Calculations on MgTe [No. 166] with r2SCAN+rVV10 yield a volume per atom of 26.0 Å³/atom. When MgTe (P63mc) is measured, the volume is 32.42 Å³/atom (diffraction).

Calculations on AuS [No. 14] with r2SCAN+rVV10 yield a volume per atom of 20.3 Å³/atom.

With r2SCAN+rVV10, we obtain for PbSe4 [No. 4] a volume per atom of 28.3 Å³/atom.

Calculations on Ba3Tb4O9 [No. 4] with r²SCAN yield a volume per atom of 17.3 Å³/atom.

With rev-vdW-DF2, we obtain for Ta2CAs2 [No. 166] a volume per atom of 16.0 Å³/atom.

With r²SCAN, we obtain for PbO [No. 72] a volume per atom of 20.7 Å³/atom. In the lab, PbO (P4/nmm) shows a volume of 19.84 Å³/atom (diffraction).

With r2SCAN+U, we obtain for CoFe3(PO4)4 [Pm] a volume per atom of 11.4 Å³/atom.

With HSE, we obtain for ZnS [No. 194] a volume per atom of 20.1 Å³/atom. Experimentally, ZnS (4-layer polytype, P63mc) has a volume of 19.81 Å³/atom (diffraction).